DFT results

We ran B3LYP on defect pyrochlore silver antimonate (on the r2SCAN structure) and found that its calculated least direct gap is 2.38 eV. When AgSbO3 (Fd-3m) is measured, the optical gap is 2.3 eV (at room temperature, by spectroscopic ellipsometry, on a polished pressed pellet). We ran revPBE on monoclinic bismuth iron molybdate and found that its lattice constant a is 17.235 Å, its lattice constant b is 12.157 Å, its lattice constant c is 5.391 Å and its cell angle β is 107.56 degrees. We ran r2SCAN on cesium antimony bromide (P-3m1) and found that its formation energy is -1.35 eV per atom. We ran r2SCAN+D4 on Cr3B4 (Immm) and found that its lattice constant a is 2.918 Å, its lattice constant b is 2.972 Å and its lattice constant c is 12.842 Å. Experiment gives Cr3B4 (Immm) a = 2.952, b = 2.986, c = 13.02 Å (diffraction, on the paper's own axes). We ran r2SCAN+D3 on zinc blende boron antimonide and found that its formation energy is 0.30 eV per atom. When beryllium hexaaluminate (P2_1/c) is calculated with PBEsol, the volume is 8.7 Å³ per atom. We ran r2SCAN on Ba2YCu3O7 (Pmmm) and found that its volume is 13.2 Å³ per atom. When Ba2YCu3O7 (Pmmm) is measured, the volume is 13.24 Å³/atom (diffraction). We ran PBE0 on alpha-pentatantalum trisilicide and found that its formation energy is -0.77 eV per atom. As measured, it has a formation enthalpy of -334.7 kJ/mol (298 K). We ran revPBE on ruthenium(IV) oxide (P4_2/mnm) and found that its magnetic moment is 0.00 μB per atom. We ran HSEsol on matlockite-type BaClF (P4/nmm) and found that its elastic constant C33 is 69.3 GPa, its elastic constant C44 is 21.6 GPa and its elastic constant C66 is 25.3 GPa. In experiments on it, the C33 is 65.6 GPa (sound velocities), the C44 is 20.4 GPa (sound velocities) and the C66 is 23.8 GPa (sound velocities). When elemental silver is calculated with RPBE, the longitudinal speed of sound is 3.32 km/s, the transverse speed of sound is 1.57 km/s and the Debye temperature is 195 K. Experimentally, it has a longitudinal speed of sound of 3704 m/s (isotropic, derived from tabulated elastic moduli), a transverse speed of sound of 1.61 km/s (polycrystal, 295 K) and a Debye temperature of 210 K (calorimetric, specific heat). When tetragonal strontium dicarbide (I4/mmm) is calculated with r2SCAN0, the lattice constant a is 4.096 Å and the lattice constant c is 6.792 Å. In experiments on SrC2 (I4/mmm), a = 4.11, c = 6.68 Å (tetragonal). We ran LDA on AlB2-type ZrB2 (P6/mmm) and found that its elastic constant C33 is 470 GPa, its elastic constant C44 is 275 GPa and its elastic constant C66 is 271 GPa. Measurements on ZrB2 (P6/mmm) find a C33 of 436 GPa (single crystal, 300 K, rectangular parallelepiped resonance), a C44 of 248 GPa (hexagonal) and a C66 of 255.4 GPa (single crystal, 300 K, rectangular parallelepiped resonance). When pyrochlore neodymium zirconate is calculated with PBEsol, the longitudinal speed of sound is 6.79 km/s, the transverse speed of sound is 3.78 km/s and the Debye temperature is 523 K. Experimentally, Nd2Zr2O7 (Fd-3m) has a Debye temperature of 514 K (pyrochlore, powder, calorimetric, heat capacity). We ran BEEF-vdW on EuCdGeSe4 (Ama2) and found that its volume is 29.0 Å³ per atom. We ran PBE on Tl4PbTe3 (I4/mcm) and found that its volume is 34.1 Å³ per atom. Measurements on it find a volume of 31.96 Å³/atom (diffraction). We ran optB88-vdW on defect chalcopyrite zinc gallium selenide and found that its formation energy is -0.65 eV per atom. When beta-strontium cyanamide is calculated with r2SCAN-L, the lattice constant a is 3.967 Å and the lattice constant c is 15.064 Å. As measured, SrCN2 (R-3m) has a = 3.973, c = 15.028 Å (293 K, diffraction). When Ba4Ag3Ge20 (Pm-3n) is calculated with r2SCAN+D3, the lattice constant a is 10.816 Å. Experiment gives it a = 10.847 Å (clathrate type I, 298 K). When filled skutterudite PrFe4P12 is calculated with r2SCANh (remark: 4f moments left out), the spin moment of Fe is 0.16 μB. We ran B3LYP on rock salt calcium selenide and found that its lattice constant a is 6.008 Å. Experimentally, it has a = 5.91 Å (rocksalt). When ErFeO3 (Pnma) is calculated with PBEsol, the formation energy is -2.52 eV per atom. In experiments on it, the formation enthalpy is -1400 kJ/mol (298.15 K, solid-state electrochemical cells and DSC). We ran rev-vdW-DF2 on C15 LaPt2 (Fd-3m) and found that its volume is 19.9 Å³ per atom. Measurements on it find a volume of 19.63 Å³/atom (diffraction). We ran PBEsol on t-sodium thiophosphate and found that its lattice constant a is 6.894 Å and its lattice constant c is 7.031 Å. Experiment gives it a = 6.952, c = 7.076 Å (tetragonal, diffraction).